Experimentally, unstrained FeNi (P4/mmm) has a volume of 11.49 Å³/atom (diffraction). According to MACE-MPA-0 (machine-learned potential), FeNi (space group R-3m, #166) (uniaxial strain ∥ [11-20]: +2%) has a volume per atom of 12 Å³ per atom.